Simulation summary

* hexagonal Ta3SeI7 (P6_3mc), at 8 GPa: PBE+D3(BJ) lattice parameter along the a axis 7.251 Å, c lattice constant 12.43 Å, D_calc 8.860 g/cm^3, average nearest-neighbour interatomic distance 2.678 Å, minimum first-shell distance around Ta 2.515 Å, d_max from Ta to its first coordination shell 2.901 Å
* rhombohedral FeNi3 (R-3m), at 6 GPa: PBEsol lattice parameter along the a axis 2.436 Å, c lattice constant 23.99 Å, D_calc 9.376 g/cm^3, average nearest-neighbour interatomic distance 2.436 Å, minimum first-shell distance around Fe 2.436 Å, d_max from Fe to its first coordination shell 2.443 Å
* trigonal ordered Ga1.5Al0.5NAs (P3m1), at 2.5 GPa: PBE lattice parameter along the a axis 3.588 Å, c lattice constant 12.04 Å, D_calc 5.120 g/cm^3, average nearest-neighbour interatomic distance 2.083 Å, minimum first-shell distance around N 1.883 Å, d_max from N to its first coordination shell 2.136 Å
* B4 magnesium oxide: PBEsol lattice parameter along the a axis 3.302 Å, c lattice constant 5.022 Å, D_calc 2.822 g/cm^3, average nearest-neighbour interatomic distance 1.976 Å, minimum first-shell distance around Mg 1.976 Å, d_max from Mg to its first coordination shell 1.994 Å [measured: MgO (periclase, Fm-3m): density 3.58 g/cm³ (298 K)]
* monoclinic Ni2CoHfSi4 (Pm), at 20 GPa: PBEsol lattice parameter along the a axis 5.080 Å, lattice constant b 3.617 Å, c lattice constant 5.158 Å, D_calc 8.387 g/cm^3, average nearest-neighbour interatomic distance 2.272 Å, minimum first-shell distance around Si 2.168 Å
* Si6Ge5Sn (P3m1), +2% uniaxial strain along [0001]: PBEsol lattice parameter along the a axis 3.955 Å, c lattice constant 19.94 Å, D_calc 3.997 g/cm^3, average nearest-neighbour interatomic distance 2.429 Å, minimum first-shell distance around Ge 2.425 Å, d_max from Ge to its first coordination shell 2.553 Å
* rhombohedral ordered NbSTe0.5Se0.5 (R3m), +0.75% biaxial strain in the (0001) plane: PBE+D3(BJ) lattice parameter along the a axis 3.448 Å, c lattice constant 73.57 Å, D_calc 6.003 g/cm^3, average nearest-neighbour interatomic distance 2.543 Å, minimum first-shell distance around Se 2.621 Å, d_max from Se to its first coordination shell 2.623 Å
* goethite (HFeO2) (Pnma), +1% uniaxial strain along [100]: PBE lattice parameter along the a axis 10.12 Å, lattice constant b 3.013 Å, c lattice constant 4.647 Å, D_calc 4.164 g/cm^3, average nearest-neighbour interatomic distance 1.436 Å, minimum first-shell distance around Fe 1.885 Å [measured: HFeO2 (Pnma): a = 9.951, b = 3.018, c = 4.598 Å (273 K, diffraction, on the paper's own axes); unstrained HFeO2 (goethite (α), Pnma): density 4.3 g/cm³]
* orthorhombic Ga2ZnS2Se2 (Cmm2): LDA (remark: doubtful) lattice parameter along the a axis 7.359 Å, average of the 4 shortest interatomic distances from the Ga site 2.344 Å
* tetragonal ordered InP0.5As0.25Sb0.25 (P-4m2): PBEsol lattice parameter along the a axis 4.309 Å, c lattice constant 12.18 Å, D_calc 5.271 g/cm^3, average nearest-neighbour interatomic distance 2.610 Å, minimum first-shell distance around As 2.634 Å, d_max from As to its first coordination shell 2.634 Å
* hexagonal ordered NiAs0.5Sb0.5 (P-6m2), at 8 GPa: PBE lattice parameter along the a axis 3.743 Å, c lattice constant 5.016 Å, D_calc 8.572 g/cm^3, average nearest-neighbour interatomic distance 2.448 Å, minimum first-shell distance around As 2.471 Å, d_max from As to its first coordination shell 2.471 Å
* α-gallium(III) oxide (R-3c), at 1.5 GPa: PBEsol lattice parameter along the a axis 4.988 Å, c lattice constant 13.40 Å, D_calc 6.468 g/cm^3, average nearest-neighbour interatomic distance 1.925 Å, minimum first-shell distance around O 1.925 Å, d_max from O to its first coordination shell 2.072 Å [measured: Ga2O3 (R-3c) at ambient pressure: a = 4.983, c = 13.433 Å; Ga2O3 (α (corundum), R-3c) at ambient pressure: density 6.4762 g/cm³ (297 K, X-ray density)]
* rutile-type silica, +4.5% uniaxial strain along [110]: PBEsol lattice parameter along the a axis 4.298 Å, c lattice constant 2.653 Å, D_calc 4.074 g/cm^3, average nearest-neighbour interatomic distance 1.763 Å, minimum first-shell distance around Si 1.752 Å, d_max from Si to its first coordination shell 1.919 Å [measured: SiO2 (stishovite, P42/mnm): a = 4.173, c = 2.672 Å (quenched from high pressure, X-ray diffraction); unstrained SiO2 (stishovite, P42/mnm): density 4.289 g/cm³]
* Ga5PAs4 (R3m), +0.5% biaxial strain in the (0001) plane: PBE lattice parameter along the a axis 4.050 Å, c lattice constant 49.25 Å, D_calc 4.837 g/cm^3, average nearest-neighbour interatomic distance 2.461 Å, minimum first-shell distance around P 2.389 Å, d_max from P to its first coordination shell 2.452 Å
* orthorhombic ordered In0.5Ga0.5P (Pmn2_1): PBE lattice parameter along the a axis 4.044 Å, lattice constant b 8.127 Å, c lattice constant 5.725 Å, D_calc 4.351 g/cm^3, average nearest-neighbour interatomic distance 2.427 Å, minimum first-shell distance around In 2.547 Å
* monoclinic Ni6Fe6DyB6 (C2/m): PBE lattice parameter along the a axis 7.374 Å, lattice constant b 9.463 Å, c lattice constant 5.977 Å, conventional unit cell angle β 113.3 degrees
* orthorhombic Ni11MgO16 (C222): PBE+U lattice parameter along the a axis 8.047 Å, lattice constant b 9.034 Å, c lattice constant 7.833 Å
* LuCoSi3 (Cmmm): PBE lattice parameter along the a axis 3.885 Å, lattice constant b 21.00 Å, c lattice constant 3.892 Å
* B2 MgAu (Pm-3m), at 10 GPa: PBEsol lattice parameter along the a axis 3.163 Å, D_calc 11.61 g/cm^3, average nearest-neighbour interatomic distance 2.739 Å, minimum first-shell distance around Au 2.739 Å, d_max from Au to its first coordination shell 2.739 Å, (V − V0)/V0 -8.344 % [measured: MgAu (CsCl type (B2), Pm-3m) at ambient pressure: a = 3.266 Å]
* tetragonal cesium superoxide (I4/mmm), -2% biaxial strain in the (001) plane: r2SCAN lattice parameter along the a axis 4.282 Å, c lattice constant 7.264 Å, D_calc 4.112 g/cm^3, average nearest-neighbour interatomic distance 1.875 Å, out-of-plane strain ε⊥ for the (001) orientation 0.327 % [measured: unstrained CsO2 (I4/mmm): a = 4.477, c = 7.35 Å (293 K, diffraction); unstrained CsO2 (tetragonal, I4/mmm): density 3.8 g/cm³]
* monoclinic HfO2 (P21/c), -3% uniaxial strain along [010]: PBE lattice parameter along the a axis 5.196 Å, lattice constant b 5.034 Å, c lattice constant 5.393 Å, D_calc 10.07 g/cm^3, average nearest-neighbour interatomic distance 2.063 Å, minimum first-shell distance around O 2.029 Å [measured: HfO2 (P21/c): a = 5.117, b = 5.175, c = 5.291 Å (on the paper's own axes); unstrained HfO2 (monoclinic, baddeleyite type, P21/c): density 10.108 g/cm³ (298 K, X-ray density)]
* rhombohedral ZnPbTe2 (R-3m), at 2 GPa: r2SCAN lattice parameter along the a axis 4.239 Å, c lattice constant 21.39 Å, D_calc 7.896 g/cm^3, average nearest-neighbour interatomic distance 2.957 Å, minimum first-shell distance around Zn 2.879 Å, d_max from Zn to its first coordination shell 2.879 Å
* 3R-molybdenum diselenide, -1.5% biaxial strain in the (0001) plane: PBE+D3(BJ) lattice parameter along the a axis 3.234 Å, c lattice constant 19.16 Å, D_calc 7.286 g/cm^3, average nearest-neighbour interatomic distance 2.519 Å, minimum first-shell distance around Se 2.518 Å, d_max from Se to its first coordination shell 2.520 Å [measured: unstrained MoSe2 (3R, R3m): a = 3.292, c = 19.392 Å; unstrained MoSe2 (hexagonal, P63/mmc): density 6.9 g/cm³ (298 K)]
* orthorhombic ordered SrHf0.5Ti0.5O3 (Amm2): PBEsol lattice parameter along the a axis 7.920 Å, lattice constant b 5.695 Å, c lattice constant 5.738 Å, D_calc 6.385 g/cm^3, average nearest-neighbour interatomic distance 2.072 Å, minimum first-shell distance around O 1.862 Å
* trigonal Ge2SbGaTe5 (P3m1): rev-vdW-DF2 lattice parameter along the a axis 4.200 Å, c lattice constant 16.66 Å, D_calc 6.360 g/cm^3, average nearest-neighbour interatomic distance 2.928 Å, minimum first-shell distance around Te 2.789 Å, d_max from Te to its first coordination shell 3.188 Å
* trigonal Hg3Cd3S5Se (P3m1): r2SCAN lattice parameter along the a axis 4.214 Å, c lattice constant 20.59 Å, D_calc 6.179 g/cm^3, average nearest-neighbour interatomic distance 2.568 Å, minimum first-shell distance around S 2.551 Å, d_max from S to its first coordination shell 2.579 Å
* monoclinic ordered Cd0.5Zn0.5MnTe2 (Cm), +1% biaxial strain in the (001) plane: PBEsol lattice parameter along the a axis 14.75 Å, lattice constant b 4.479 Å, c lattice constant 7.642 Å, D_calc 5.343 g/cm^3, average nearest-neighbour interatomic distance 2.689 Å, minimum first-shell distance around Cd 2.810 Å
* trigonal AlBN2 (P3m1), -1.6% biaxial strain in the (0001) plane: PBEsol lattice parameter along the a axis 2.806 Å, c lattice constant 4.696 Å, D_calc 3.414 g/cm^3, average nearest-neighbour interatomic distance 1.632 Å, minimum first-shell distance around Al 1.788 Å, d_max from Al to its first coordination shell 1.890 Å
* orthorhombic PbNiRbF7 (Cmcm): PBE+U lattice parameter along the a axis 6.605 Å, lattice constant b 11.56 Å, c lattice constant 8.264 Å
* monoclinic CrLiCs3O4 (C2/c): PBE+U lattice parameter along the a axis 11.18 Å, lattice constant b 10.74 Å, c lattice constant 6.457 Å, conventional unit cell angle β 106.0 degrees
* tetragonal Ga2FeCr (P4/mmm), +2.4% uniaxial strain along [110]: PBE lattice parameter along the a axis 3.021 Å, c lattice constant 5.934 Å, D_calc 7.586 g/cm^3, average nearest-neighbour interatomic distance 2.548 Å, minimum first-shell distance around Cr 2.657 Å, d_max from Cr to its first coordination shell 3.021 Å
* trigonal ordered Mg0.25Cd0.5Zn0.25S (P3m1): PBEsol lattice parameter along the a axis 3.999 Å, c lattice constant 13.16 Å, D_calc 4.032 g/cm^3, average nearest-neighbour interatomic distance 2.420 Å, minimum first-shell distance around S 2.320 Å, d_max from S to its first coordination shell 2.520 Å